Computed values

| formula | symmetry | case | method | remark | highest phonon wavenumber at q = 0 (without LO–TO splitting) [cm-1] | experimental value |
|---|---|---|---|---|---|---|
| RuSe2 (ruthenium diselenide) | Pnnm | - | DFT-PBEsol | without LO-TO splitting | 289 | - |
| KI | Fm-3m | - | DFT-PBE | without LO-TO splitting | 90 | KI (Fm-3m): highest zone-centre phonon 101 cm⁻¹ (film, far-infrared transmission) |
| VTaB2 | P-6m2 | - | DFT-PBEsol | without LO-TO splitting | 730 | - |
| L12 Pt3Pb | Pm-3m | - | DFT-PBEsol | without LO-TO splitting | 159 | - |
| PbGe | F-43m | on the lattice of SnGe | DFT (LDA) | without LO-TO splitting | 215 | - |
| A15 Ta3Si | Pm-3n | - | DFT-PBEsol | without LO-TO splitting | 264 | - |
| AlB2-type niobium diboride | P6/mmm | -2% [11-20] uniaxial strain | PET-MAD-S 1.6 (machine-learned potential) | without LO-TO splitting | 808 | - |
| half-Heusler hafnium nickel stannide | - | - | DFT-PBEsol | without LO-TO splitting | 230 | - |
| zinc-blende BP | F-43m | at 3 GPa | DFT-PBEsol | without LO-TO splitting | 824 | BP (zinc blende, F-43m) at ambient pressure: highest zone-centre phonon 794 cm⁻¹ (300 K, Raman scattering) |
| VTiSi4 | F222 | - | PET-OMat-S (machine-learned potential) | without LO-TO splitting | 455 | - |
| Pt2CuAl | I-4m2 | - | DFT-PBEsol | without LO-TO splitting | 238 | - |
| HfRuPtSi2 | I-4m2 | - | DFT-r2SCAN | without LO-TO splitting | 571 | - |
| HgZn2SSe2 | I-4m2 | - | DFT-PBEsol | without LO-TO splitting | 279 | - |
| BaGe2 | P-3m1 | - | DFT (LDA) | without LO-TO splitting | 217 | - |
| NbRuPtAl | P4mm | - | PET-MAD-S 1.6 (machine-learned potential) | without LO-TO splitting | 333 | - |
| Pd2BC2 | I4/mmm | - | MACE-MPA-0 (machine-learned potential) | without LO-TO splitting | 1330 | - |